## hafnium tungsten oxide HfWO₄ [I4̄m2]
PET-OMat-S (machine-learned potential) results
remark: doubtful: it relaxed to a cell whose proportions differ from the given one's by over 8%; without LO-TO splitting
highest optical phonon frequency at Γ: 597 cm-1

## Sn₃C₂Ge [P6₃mc]
DFT-PBEsol results
mean atomic volume: 19.5 A^3/atom

## AlIn₂P₂As [P3m1], +1.5% isotropic strain within the (0001) plane
DFT (LDA) results
directionally averaged hole effective mass (harmonic mean): 0.125 m₀

## Ti4MoAl3 [Cm], -2% biaxial strain in the (100) plane
PET-OMAD-S (machine-learned potential) results
E_strain: 8.471 meV atom⁻¹
⟨σ_∥⟩ (tension positive): -4.455 GPa

## IrSb3 [Im-3], -1.6% uniaxial strain along [111]
AM05 results
mean atomic volume: 24.7 A^3/atom
lab value: unstrained IrSb3 (Im-3): volume = 24.73 Å³/atom (diffraction)

## Y2Sc2GaN5 [C2/m]
DFT-r2SCAN results
electron effective mass: 0.34 m₀

## yttrium fluoride YF₃ [Pm3̄m]
DFT-PBEsol results
incompressibility: 78 GPa

## Ga2Al2GeO8 [Cm], +1% uniaxial strain along [001]
DFT-PBEsol results
mean atomic volume: 10.5 A^3/atom

## antifluorite K₂Se, constrained to the K₂S lattice
WC results
remark: without LO-TO splitting
highest optical phonon frequency at Γ: 149 cm-1

## MoRu [P-6m2], +0.8% biaxial strain in the (0001) plane
DFT-PBEsol results
cell parameter a: 2.762 Å
lattice constant c: 4.380 Å
D_calc: 11.31 g cm⁻³
mean nearest-neighbour (NN) spacing: 2.709 Å
smallest first-neighbour distance of molybdenum: 2.709 Å
first-shell Mo bond distance (max.): 2.762 Å

## Ba2ZrHfO6 [P4/mmm]
DFT-PBEsol results
mean atomic volume: 14.5 A^3/atom

## TaNb2C3 [Immm], -0.75% uniaxial strain along [001]
LAK results
density of electronic states g(E) within roughly 0.2 eV on either side of the Fermi level: 0.313 states/eV per atom

## gadolinium gold copper arsenide Gd₂Au₂Cu₄As₅ [I4/mmm]
PBE+U results
magnetization M: 1.09 μ_B/atom

## NaCl-type LaAs, ε_[110] = +0.5%, uniaxial
DFT-PBEsol results
D_calc: 6.213 g cm⁻³
mean nearest-neighbour (NN) spacing: 3.054 Å
smallest first-neighbour distance of arsenic: 3.054 Å
first-shell As bond distance (max.): 3.059 Å
average transverse strain: -0.147 %

## strontium ruthenium zinc oxide Sr₆Ru₂ZnO₁₂ [C2/m], +1.2% isotropic strain within the (001) plane
PET-OMAD-S+D3(BJ) (machine-learned potential) results
mean atomic volume: 13.4 A^3/atom

## mercury zinc sulfide HgZnS₂ [P2], ε_[001] = +2.4%, uniaxial
DFT-PBEsol results
cell parameter a: 6.755 Å
lattice parameter b: 3.856 Å
lattice constant c: 9.170 Å
D_calc: 6.884 g cm⁻³
mean nearest-neighbour (NN) spacing: 2.383 Å
smallest first-neighbour distance of sulfur: 2.294 Å

## ZrS2 [P42/nmc]
PBE+D2 results
remark: doubtful: it includes the strain energy of another functional's geometry
energy relative to the Fm3̄m phase: -64.53 meV atom⁻¹

## B₁₂GeC₂ [Cm], ε_[001] = -1.2%, uniaxial
DFT-PBEsol results
cell parameter a: 8.895 Å
lattice parameter b: 5.710 Å
lattice constant c: 5.510 Å
D_calc: 3.145 g cm⁻³
mean nearest-neighbour (NN) spacing: 1.650 Å
smallest first-neighbour distance of germanium: 1.942 Å

## W-Co-Ag compound W₄CoAg [R3̄m]
PET-OMat-S (machine-learned potential) results
softest optical mode frequency at q = 0 (negative if unstable): -61.96 cm-1

## copper indium gallium oxide Cu₂InGaO₄ [P3̄m1], ε_[11̄00] = -1.2%, uniaxial
MACE-MPA-0 (machine-learned potential) results
remark: without LO-TO splitting
highest optical phonon frequency at Γ: 659 cm-1

## SnGeHf₂O₆, nanosheet
DFT-PBEsol results
electron effective mass: 1.23 m₀

## Si2GeO6 [C222], -1.6% biaxial strain in the (001) plane
rigid-ion Morse (force field) results
E_strain: 3.157 meV atom⁻¹
⟨σ_∥⟩ (tension positive): -2.133 GPa

## AlNbO4 [Pbcn], +2.4% biaxial strain in the (001) plane, other dimensions held
SevenNet-0 (machine-learned potential) results
E_strain: 17.93 meV atom⁻¹
⟨σ_∥⟩ (tension positive): 10.90 GPa

## ScGe₂SbTe₅ [P3m1]
DFT-r2SCAN results
remark: doubtful: it includes the strain energy of another functional's geometry
formation energy: -0.42 eV atom⁻¹